PBE gives V2FeNiSb8 in P2/m a V/N of 22.2 Å3/atom.
Experiment gives unstrained Si (Fd-3m) a volume of 20.02 Å³/atom (300 K, diffraction). CHGNet 0.3.0 (machine-learned potential) predicts that 4H-elemental silicon (+2% (11-20) biaxial strain) has a V/N of 20.9 Å3/atom.
LDA predicts that GeSi$_{3}$C$_{4}$ in P3m1 (-1.5% (0001) biaxial strain) has a V/N of 10.3 Å3/atom.
r2SCAN+D3(BJ) gives Hf$_{4}$S$_{7}$Se in P3m1 a V/N of 22.8 Å3/atom.
As measured, AgO (C2/c) has a volume of 13.31 Å³/atom (diffraction). PBE gives silver monoxide in P4$_{2}$/mmc a V/N of 15.1 Å3/atom.
PET-OMat-S (machine-learned potential) gives TaV3O8 in Cmmm (-0.8% biaxial strain in the (100) plane) a V/N of 10.8 Å3/atom.
In experiments on YFeO3 (Pnma), the volume is 11.19 Å³/atom (diffraction). CHGNet 0.3.0 (machine-learned potential) gives YFO in R-3c a V/N of 11.7 Å3/atom.
In the lab, unstrained TiS (R-3m) shows a volume of 14.86 Å³/atom (diffraction). PBEsol predicts that TiS in P-6m2 (+2% uniaxial strain along [0001]) has a V/N of 14.4 Å3/atom.
As measured, unstrained Ga4GeO8 (C2/m) has a volume of 10.84 Å³/atom (diffraction). MACE-MPA-0 (machine-learned potential) predicts that alpha-Ga$_{4}$GeO$_{8}$ (+1% (010) biaxial strain) has a V/N of 11.5 Å3/atom.
PET-OMat-S (machine-learned potential) gives InFe$_{2}$ in Cmmm (remark: not the ground state) a V/N of 14.9 Å3/atom.
optB86b-vdW predicts that NiPdPtRu in Pmmm has a V/N of 13.7 Å3/atom.
PBE+D3(BJ) predicts that W$_{4}$S$_{3}$Se$_{5}$ in P3m1 (P3m1-ordered, unlike-pair fraction 15%) has a V/N of 18.9 Å3/atom.
PBEsol predicts that GaAlPAs in P3m1 (-1% biaxial strain in the (0001) plane) has a V/N of 21.2 Å3/atom.
When unstrained ZnS (P63mc) is measured, the volume is 19.81 Å³/atom (diffraction). PET-OMAD-S+D3(BJ) (machine-learned potential) predicts that zinc(II) sulfide in P3m1 (-2% (0001) biaxial strain) has a V/N of 18.2 Å3/atom.
PBEsol gives NbHf$_{2}$TaGe$_{4}$ in Pmmm a V/N of 17.3 Å3/atom.
MACE-MPA-0 (machine-learned potential) predicts that TaTiCa$_{2}$O$_{6}$ in P4/mmm has a V/N of 12.5 Å3/atom.